{"compound": "ordered GeTe0.25Se0.75", "space_group": "R3m", "method": "LDA", "elastic stiffness constant C44 [GPa]": 41.84, "maximum zone-centre phonon frequency ω_max of the modelled cell [1/cm]": 145.8, "formation energy referenced to the R3m phases of GeTe and GeSe [meV atom⁻¹]": 25.48, "Poisson's ratio (Voigt–Reuss–Hill average)": 0.225, "polycrystalline longitudinal elastic wave velocity vl [km/s]": 3.942, "transverse wave speed cT in a polycrystalline solid [km/s]": 2.347}
{"compound": "RbAu3Si", "space_group": "R3m", "method": "N12", "atomic volume [Å^3/atom]": 23}
{"compound": "Ca2N2Cl", "space_group": "C2/c", "method": "PBEsol", "elastic Debye temperature θD [K]": 410.4}
{"compound": "ZnGePAs", "space_group": "R3m", "system": "at 2 GPa", "method": "r²SCAN+SOC", "calculated bandgap energy [eV]": 0.0}
{"compound": "Sr8N4Se", "space_group": "F-43m", "method": "PET-OMat-S (machine-learned potential)", "Hill shear modulus [GPa]": 27.98, "Young's modulus E in the Hill approximation [GPa]": 59.48, "elastic stiffness constant C11 [GPa]": 51.12, "elastic stiffness constant C12 [GPa]": 8.46, "elastic stiffness constant C44 [GPa]": 33.55, "maximum zone-centre phonon frequency ω_max of the modelled cell [1/cm]": 394.6}
{"compound": "MgCd2S3", "space_group": "P3m1", "method": "LDA", "atomic volume [Å^3/atom]": 23}
{"compound": "MgZnHgCl6", "space_group": "Cm", "method": "LDA+U", "remark": "doubtful", "orientationally averaged effective hole mass (harmonic average) [m_0]": 1.029}
{"compound": "MnRh2Al3", "space_group": "P4/mmm", "system": "+1.5% biaxial strain in the (001) plane, other dimensions held", "method": "HSE06", "lowest optical phonon frequency at Γ (imaginary shown as negative) [1/cm]": 103.5}
{"compound": "SnSb2O6", "space_group": "C2/c", "method": "PBEsol", "Poisson's ratio (Voigt–Reuss–Hill average)": 0.242, "polycrystalline longitudinal elastic wave velocity vl [km/s]": 5.289, "transverse wave speed cT in a polycrystalline solid [km/s]": 3.087, "elastic Debye temperature θD [K]": 435.2}
{"compound": "MgAgCl3", "space_group": "R-3", "method": "LDA", "atomic volume [Å^3/atom]": 20}
{"compound": "Ag2ZnSiS2Se2", "space_group": "Fmm2", "method": "r²SCAN-L", "heat of formation [eV per atom]": -0.5}
{"compound": "ZrRuNiMg", "space_group": "F-43m", "method": "MACE-MPA-0 (machine-learned potential)", "polycrystalline longitudinal elastic wave velocity vl [km/s]": 5.296, "transverse wave speed cT in a polycrystalline solid [km/s]": 2.675, "elastic Debye temperature θD [K]": 355.4}
{"compound": "4H-SiC", "system": "at 10 GPa", "experimental value": "SiC (cubic, F-43m) at ambient pressure: smallest direct gap = 6.0 eV (300 K)", "method": "GFN1-xTB (tight binding)", "calculated minimum vertical band gap [eV]": 3.132}
{"compound": "V4GaC2P", "space_group": "P-6m2", "method": "PET-OMAD-S (machine-learned potential)", "elastic stiffness constant C44 [GPa]": 169.4, "Poisson's ratio (Voigt–Reuss–Hill average)": 0.239, "polycrystalline longitudinal elastic wave velocity vl [km/s]": 7.584, "transverse wave speed cT in a polycrystalline solid [km/s]": 4.439, "elastic Debye temperature θD [K]": 655.0}
{"compound": "Nb2W2VC5", "space_group": "P3m1", "method": "HSE06", "calculated bandgap energy [eV]": 0.0}
{"compound": "Mn6N", "space_group": "P-31m", "method": "r²SCAN-L", "atomic volume [Å^3/atom]": 10}
{"compound": "TiFeIrIn", "space_group": "F-43m", "method": "PBEsol", "average DOS within approximately ±0.4 eV of the Fermi level [states/eV per atom]": 0.469, "maximum zone-centre phonon frequency ω_max of the modelled cell [1/cm]": 269.0}
{"compound": "MgN6", "space_group": "Fddd", "method": "r2SCAN", "remark": "doubtful: two programs disagree under PBEsol", "electron band mass [m_0]": 2.99}
{"compound": "Li2CdGeSe2Te2", "space_group": "Fmm2", "system": "+2% biaxial strain in the (010) plane, other dimensions held", "method": "HSE06", "calculated minimum vertical band gap [eV]": 1.386, "elastic strain energy [meV atom⁻¹]": 4.749, "average in-plane normal stress (+ tensile, − compressive) [GPa]": 1.314}
{"compound": "AuAgS4", "space_group": "P2/c", "method": "PBEsol", "remark": "doubtful: the gap is so narrow that the bands may be inverted", "orientationally averaged effective hole mass (harmonic average) [m_0]": 0.502}
{"compound": "LaScNi2Sn2", "space_group": "P-3m1", "method": "OFR2", "average DOS within approximately ±0.2 eV of the Fermi level [states/eV per atom]": 0.454}
{"compound": "HfW2C2", "space_group": "Immm", "method": "PBEsol", "B0 [GPa]": 234}
{"compound": "MgPb2I6", "space_group": "C2/m", "system": "+3% uniaxial strain along [010], other dimensions held", "method": "PET-MAD-S 1.6+D3(BJ) (machine-learned potential)", "lowest optical phonon frequency at Γ (imaginary shown as negative) [1/cm]": 18.65}
{"compound": "ZnBr2", "space_group": "P-3m1", "experimental value": "ZnBr2 (I41/acd): volume = 29.42 Å³/atom (diffraction)", "method": "rVV10", "atomic volume [Å^3/atom]": 26}
{"compound": "NiAlGe", "space_group": "F-43m", "system": "at 8 GPa", "method": "PBEsol", "lowest optical phonon frequency at Γ (imaginary shown as negative) [1/cm]": 237.4}
{"compound": "Ti2S", "space_group": "P-3m1", "system": "on the lattice of Zr2S", "experimental value": "unstrained Ti2S (Pnnm): resistivity = 300 μΩ cm (293 K)", "method": "r2SCAN", "remark": "doubtful", "resistivity ρ at 300 K [μΩ-cm]": 86}
{"compound": "PdSb2", "space_group": "Pnnm", "method": "r2SCAN", "longest Sb–X distance (X = first-shell neighbor) [angstrom]": 2.871}
{"compound": "BaS2", "space_group": "Immm", "method": "MACE-MPA-0 (machine-learned potential)", "lowest optical phonon frequency at Γ (imaginary shown as negative) [1/cm]": 87.60}
{"compound": "L12 NbRh3", "system": "-3% biaxial strain in the (110) plane", "experimental value": "unstrained NbRh3 (Pm-3m): volume = 14.43 Å³/atom (diffraction)", "method": "HSE12", "atomic volume [Å^3/atom]": 14}
{"compound": "KNaLi2Be4P4", "space_group": "C2/m", "method": "r²SCAN+rVV10", "orientationally averaged effective hole mass (harmonic average) [m_0]": 0.432, "formation energy referenced to the P-3m1 phases of NaLiBe2P2 and KLiBe2P2 [meV atom⁻¹]": 13.04}
{"compound": "hexagonal LiO", "space_group": "P63/mmc", "system": "+0.8% biaxial strain in the (0001) plane", "method": "LDA", "elastic strain energy [meV atom⁻¹]": 0.719, "average in-plane normal stress (+ tensile, − compressive) [GPa]": 1.810}
{"compound": "LaTi2PdAu", "space_group": "I4mm", "method": "PBEsol", "atomic volume [Å^3/atom]": 21}